Computed values

GGA-PBEsol gives Sc4Ir2CoNi (space group R-3m) (1 + 1 superlattice) a volume of 15.6 Å³ per atom.
GGA-PBEsol gives InNb3 (space group Pm-3n) a volume of 18.2 Å³ per atom. Experiment gives it a volume of 18.64 Å³/atom (diffraction).
GGA-PBEsol gives AlGa2Ni2 (space group P-3m1) a volume of 13.4 Å³ per atom.
GGA-PBEsol predicts that ScCoB2 (space group Amm2) has a volume of 11.1 Å³ per atom.
GGA-PBEsol predicts that indium bismuthide (space group P4/nmm) has a volume of 29.2 Å³ per atom. Experiment gives InBi (P4/nmm) a volume of 29.88 Å³/atom (diffraction).
r²SCAN predicts that Cd4AuRh (space group P4/mmm) has a volume of 22.0 Å³ per atom.
PET-OMAD-S (machine-learned potential) predicts that PtGaNb3Ta3 (space group R3) (periodic 1/1 multilayer) has a volume of 16.9 Å³ per atom.
rVV10 predicts that ordered Ta0.5Nb0.5S2 (space group P-3m1) (periodic 2/2 multilayer) has a volume of 20.0 Å³ per atom.
HSE06 predicts that Nb2Hf (space group Cmcm) has a volume of 19.4 Å³ per atom.
GGA-PBEsol predicts that CaSeO4 (space group I41/a) has a volume of 12.3 Å³ per atom.
GGA-PBEsol predicts that GaAlHgAgO4 (space group P3m1) (periodic 1/1 multilayer) has a volume of 12.0 Å³ per atom.
HSE03 gives ZnCo4Hf (space group F-43m) (remark: doubtful) a volume of 13.7 Å³ per atom.